rev-vdW-DF2 run on Ge3SnC6 (space group R3m) finished: density of states within about 0.2 eV of the Fermi energy = 0.127 states/eV per atom
r2SCAN run on orthorhombic ordered Hf0.5Zr0.5O2 (space group Cmmm), sheared by +1.5% between the [100] and [001] axes (remark: doubtful) finished: effective mass of electrons = 0.88 mₑ
r2SCAN run on monoclinic Li8Se3SO16 (space group P2) finished: strong-absorption onset (α = 10 μm⁻¹) = 5.538 eV, reflectance at 589 nm = 6.675 %, index of refraction at 589 nm = 1.697, optical constant k at λ = 589 nm = 0.000, index of refraction at 193 nm = 1.951, optical constant k at λ = 193 nm = 0.285
HSE06 run on cubic Na2O (space group Fd-3m), ε_biax = +2% in the (111) plane, all other strains zero finished: theoretical bandgap = 2.26 eV
vdW-DF-cx run on ZnSc3AsTe4 (space group P1) finished: theoretical smallest direct gap = 1.572 eV
SevenNet-0 (machine-learned potential) run on orthorhombic LaPtSi2 (space group Cmcm) finished: atomic volume = 19.9 Å³/atom
LDA run on LuSeCl (space group Pmmn) finished: heat of formation = -2.08 eV per atom
PBEsol run on hexagonal DyCo3B2 (space group P6/mmm) finished: magnetic moment per atom = 0.88 Bohr magnetons per atom; vs experimental value: saturation moment per atom 1.267 μB (5 K, SQUID magnetometry)
SCAN+rVV10 run on ZrTe2O6 (space group P-3m1) finished: atomic volume = 16.6 Å³/atom
PET-OMat-S (machine-learned potential) run on CuFeBi (space group P4/nmm) (remark: without LO-TO splitting) finished: top zone-centre optical mode = 215 1/cm
HSE06 run on trigonal Mn5HgSe3Te3 (space group P3m1) finished: maximum local spin moment = 4.555 Bohr magnetons
PET-OMat-S (machine-learned potential) run on tetragonal FeAl4 (space group I4/m) (remark: without LO-TO splitting) finished: top zone-centre optical mode = 389 1/cm
HSE06 run on monoclinic BaZrTi2O7 (space group C2) finished: atomic volume = 15.3 Å³/atom
WC run on CuGaSiTe4 (space group I-4) (remark: doubtful: it includes the strain energy of another functional's geometry) finished: heat of formation = -0.14 eV per atom
PET-OMat-S (machine-learned potential) run on orthorhombic In2AuSb (space group Amm2) (remark: doubtful: it relaxed to a cell whose proportions differ from the given one's by over 8%) finished: atomic volume = 28.6 Å³/atom
r2SCAN run on orthorhombic Sc4Al3Ge (space group Pmm2) finished: atomic volume = 20.5 Å³/atom
MS1 run on 9R-BaRuO3 (space group R-3m) finished: density of states within about 0.4 eV of the Fermi energy = 0.583 states/eV per atom
PBEsol run on rhombohedral SrNiZnSi (space group R3m) finished: atomic volume = 19.5 Å³/atom
LDA run on rhombohedral ordered Al0.5In0.5S (space group R3m) finished: heat of formation = -0.89 eV per atom
WC run on HgZn4S3Se2 (space group Imm2) finished: effective mass of electrons = 0.10 mₑ
PBEsol run on tetragonal V2FePt5 (space group P-4m2) (remark: doubtful) finished: density of states within about 0.2 eV of the Fermi energy = 0.899 states/eV per atom, near-E_F spin polarization = -50.55 %, maximum local spin moment = 2.496 Bohr magnetons
PBEsol run on trigonal KLiMnCl6 (space group P312) finished: bulk modulus = 16 GPa
PBEsol run on rhombohedral MgHg2Zn2Te5 (space group R3m), R3m atomic arrangement with 21% mixed pairs finished: heat of formation = -0.35 eV per atom
PET-MAD-S 1.6 (machine-learned potential) run on In2AlS4 (space group I-4) finished: softest optical mode frequency at q = 0 (negative if unstable) = 63.32 1/cm